Calculated properties

* HfZrTi2N4 (space group R-3m), tantalum atom occupying a hafnium lattice site, sublattice concentration 1/4: MACE-MPA-0 (machine-learned potential) energy of substitution 1.60 eV
* Ru4Al3B2 (space group P4/mmm), neutral aluminum vacancy (next to 2 Al, 4 B and 8 Ru), cell size N_atoms = 36: r2SCAN meta-GGA avg. 1NN radial relaxation around the defect (+ outward, − inward) -0.036 Å, maximum change in position of a host atom 0.098 Å
* Mg4Ag5Zn, (110) film, about 9 Å thick, with Al for the outermost Mg: optB88-vdW DOS within ~0.2 eV of EF 0.336 states/eV per atom
* ZrTiCu (space group P4/nmm): DFT (PBEsol) DOS within ~0.2 eV of EF 0.675 states/eV per atom, G_Hill 45.99 GPa, aggregate Young's modulus Y (VRH) 122.9 GPa, elastic stiffness c11 181.6 GPa, elastic stiffness c12 74.43 GPa, elastic stiffness c13 112.6 GPa
* hexagonal diamond Si (space group P63/mmc): TASK calculated widest band gap in the vicinity of the Fermi level 0.854 eV, calculated HOMO-LUMO gap 0.854 eV; vs experiment: band gap = 1.2 eV (4-layer polytype, optical transmission)
* Al2BP3(100) (space group Imm2), film thickness 5.4 Å: r2SCAN meta-GGA surface energy γ 1.08 J m⁻²
* HfAu5Zn4 (space group P4/mmm): r2SCAN meta-GGA average volume per atom 16.3 A^3/atom
* Ag2In2Sn (space group P4/mbm): OFR2 (remark: doubtful: it includes the strain energy of another functional's geometry) heat of formation 0.07 eV/atom
* BaSnS3 (space group C2/m): HSE12+SOC optical transition energy (median) 7.327 eV
* Sn5Ge11 (space group Cm), In substituting for Sn (site 1 of 5), 1 in 15: DFT (PBEsol) DOS within ~0.4 eV of EF 0.108 states/eV per atom
* La4Pt3Cu (space group Pmm2), aluminum atom occupying a platinum lattice site (site 3 of 3), sublattice concentration 1/12: r2SCAN meta-GGA energy of substitution 2.01 eV
* V4Au2CN (space group P-3m1), silicon atom occupying a carbon lattice site, sublattice concentration 1/4: r2SCAN-L DOS within ~0.4 eV of EF 0.767 states/eV per atom
* Ag8In(100) (space group I4/mmm), film thickness 17.3 Å: HSE06 hybrid DFT (remark: doubtful) DOS within ~0.2 eV of EF 0.226 states/eV per atom
* Ti4MoN4 (space group I4/m): r2SCAN+SOC DOS within ~0.2 eV of EF 0.295 states/eV per atom
* Ba2MgSeO6 (space group Fm-3m): r2SCAN meta-GGA heat of formation -2.24 eV/atom
* SrZn2P2 (space group P-3m1), In substituting for Zn, 1 in 12: DFT (PBEsol) energy of substitution 1.10 eV